{"compound": "LaCrGe3", "space_group": "P63/mmc", "experiment": "saturation moment per atom = 0.25 μB (hexagonal)", "method": "revPBE", "magnetic moment per atom [μB/atom]": 0.3}
{"compound": "Au2Ag3In3", "space_group": "Pmm2", "system": "-3% uniaxial strain along [100]", "method": "MACE-MPA-0 (machine-learned potential)", "volume [Å³ per atom]": 20}
{"compound": "hexagonal FeBN2", "space_group": "P-6m2", "method": "rVV10", "density of states at the Fermi level [states/eV per atom]": 0.383, "avg. Fermi velocity vF [10⁵ m/s]": 3.463}
{"compound": "tetragonal CdSnO2", "space_group": "P4mm", "method": "PBE+D3", "volume [Å³ per atom]": 17}
{"compound": "orthorhombic CdZn2O3", "space_group": "Imm2", "system": "biaxially strained by +1.5% in the (100) plane", "method": "DFT-PBE", "strain energy Es [meV per atom]": 3.333, "average in-plane stress (tensile positive) [GPa]": 2.730}
{"compound": "monoclinic ordered Ta0.5Nb0.5P", "space_group": "Cm", "method": "r2SCAN+SOC", "heat of formation [eV per atom]": -1.1}
{"compound": "W3MoSi8", "space_group": "P2/m", "method": "optB88-vdW", "D(E) averaged from about 0.4 eV below to about 0.4 eV above EF [states/eV per atom]": 0.130}
{"compound": "Hg2ZnTe3", "space_group": "C2", "system": "+0.5% uniaxial strain along [100]", "method": "DFT-PBE", "lowest q = 0 optical phonon frequency ν_opt (minus sign if imaginary) [cm-1]": 22.94}
{"compound": "rock-salt SnSb", "space_group": "Fm-3m", "method": "DFT-r2SCAN", "D(E) averaged from about 0.2 eV below to about 0.2 eV above EF [states/eV per atom]": 0.401, "avg. Fermi velocity vF [10⁵ m/s]": 14.10}
{"compound": "MgZnO2", "space_group": "R3m", "system": "-1.2% biaxial strain in the (0001) plane", "method": "DFT-PBEsol", "static relative permittivity": 8}
{"compound": "trigonal ordered Sn0.625Si0.375", "space_group": "P3m1", "method": "PET-OMAD-S (machine-learned potential)", "Voigt–Reuss–Hill shear modulus [GPa]": 21.13, "Young's modulus E in the Hill approximation [GPa]": 55.58, "elastic stiffness constant C11 [GPa]": 76.31, "elastic stiffness constant C12 [GPa]": 36.55, "elastic stiffness constant C13 [GPa]": 31.93, "elastic stiffness constant C33 [GPa]": 100.0}
{"compound": "rhombohedral ordered In1.5Al0.5O3", "space_group": "R3", "system": "biaxially strained by +0.8% in the (0001) plane", "method": "SevenNet-l3i5 (machine-learned potential)", "volume [Å³ per atom]": 12}
{"compound": "cubic CoCdCr4O8", "space_group": "F-43m", "system": "using the CoZnCr4O8 cell parameters", "method": "DFT-PBEsol", "magnetic moment per atom [μB/atom]": 1.1}
{"compound": "hexagonal Mo2VReS8", "space_group": "P-6m2", "method": "r2SCAN+rVV10", "D(E) averaged from about 0.4 eV below to about 0.4 eV above EF [states/eV per atom]": 0.254, "spin polarization ratio near the Fermi energy [%]": 15.06, "largest atomic spin magnetic moment [μ_B]": 0.918}
{"compound": "natrite (sodium carbonate)", "system": "biaxially strained by +3% in the (010) plane", "method": "HSE06@PBE", "theoretical direct band gap [eV]": 5.437}
{"compound": "orthorhombic KHg2", "space_group": "Imma", "system": "+1.2% [100] uniaxial strain", "method": "DFT-PBEsol", "D(E) averaged from about 0.2 eV below to about 0.2 eV above EF [states/eV per atom]": 0.528}
{"compound": "MgNi2Ga", "space_group": "Fm-3m", "method": "DFT-r2SCAN", "D(E) averaged from about 0.2 eV below to about 0.2 eV above EF [states/eV per atom]": 0.591, "avg. Fermi velocity vF [10⁵ m/s]": 5.415, "Voigt–Reuss–Hill shear modulus [GPa]": 45.74, "Young's modulus E in the Hill approximation [GPa]": 123.6, "elastic stiffness constant C11 [GPa]": 156.7, "elastic stiffness constant C12 [GPa]": 129.8}
{"compound": "CdSnO3", "space_group": "C2/m", "experiment": "CdSnO3 (perovskite structure, Pnma): longitudinal speed of sound = 6.33 km/s (polycrystal), transverse speed of sound = 3.38 km/s (polycrystal)", "method": "MACE-MPA-0 (machine-learned potential)", "Voigt–Reuss–Hill shear modulus [GPa]": 25.54, "Young's modulus E in the Hill approximation [GPa]": 70.31, "VRH Poisson's ratio": 0.377, "aggregate compressional wave velocity VP [km s⁻¹]": 4.489, "aggregate shear-wave velocity VS [km s⁻¹]": 1.998, "elastic-constant Debye temperature TD [K]": 275.3}
{"compound": "cubic yttrium orthoferrite (YFeO3)", "space_group": "Pm-3m", "experiment": "YFeO3 (Pnma): volume = 11.19 Å³/atom (diffraction)", "method": "PET-OMat-S (machine-learned potential)", "volume [Å³ per atom]": 12}
{"compound": "BaPb3", "space_group": "R-3m", "experiment": "a = 7.287, c = 25.77 Å (hR9), density = 9.62 g/cm³ (Mg3In type, single crystal, X-ray density, single-crystal X-ray diffraction)", "method": "DFT (LDA)", "unit-cell parameter a [Å]": 7.189, "cell length c [Å]": 25.19, "D_calc [g/cm^3]": 10.06, "mean NN distance [Å]": 3.331, "min. Ba–1NN distance [Å]": 3.551, "longest Ba bond length in the first coordination shell [Å]": 3.614}
{"compound": "cubic strontium hafnate", "space_group": "Pm-3m", "method": "rSCAN", "CBM effective mass [m₀]": 0.48}
{"compound": "Ge9C", "space_group": "Cm", "method": "DFT-r2SCAN", "D(E) averaged from about 0.2 eV below to about 0.2 eV above EF [states/eV per atom]": 0.054}
{"compound": "tetragonal Rb3MnCu2F9", "space_group": "P4/mmm", "method": "PBE+U", "volume [Å³ per atom]": 15}
{"compound": "orthorhombic strontium chloride (SrCl2)", "space_group": "Pnnm", "experiment": "SrCl2 (Fm-3m): band gap = 7.5 eV (Cl K and L2)", "method": "HSE06@PBE", "theoretical direct band gap [eV]": 6.720}